At the HSEsol level, In2AlN3 in Cmc2_1 shows a calculated band-gap energy of 2.14 eV.
According to r²SCAN, Ti3Pb in P6_3/mmc has a calculated band-gap energy of 0.00 eV.
At the HSE06 level, KSbS2 in P2_1/c shows a calculated band-gap energy of 2.58 eV. When KSbS2 (C2/c) is measured, the band gap is 1.67 eV (polycrystal, 300 K, database entry flagged as not calculated).
At the HSE06 level, ordered Mg0.75Cd0.25O in Pmn2_1 shows a calculated band-gap energy of 3.72 eV.
At the HSE06 level, Ba2Zn2Sb2O in P6_3/mmc shows a calculated band-gap energy of 1.08 eV.
According to HSE06, bismuth(III) selenite in P2_1/c has a calculated band-gap energy of 4.78 eV.
According to r2SCAN+rVV10, Ag2In2GeS6 in Cc has a calculated band-gap energy of 1.30 eV. Experimentally, Ag2In2GeS6 (Cc) has an optical gap of 2.0 eV (single crystal, 200 K).
According to HSE06, BaIn2As2 in P2/m has a calculated band-gap energy of 0.63 eV.